Task: estimate the r²SCAN result for M-type lutetium orthotantalate ((001)-plane biaxial strain: -2.4%).
Answer: volume 11.5 Å³ per atom
Experiment gives unstrained LuTaO4 (P2/c) a volume of 11.92 Å³/atom (diffraction).

Q: What does r²SCAN give for HgInPTe in R3m, no. 160?
A: The volume is 30.1 Å³ per atom.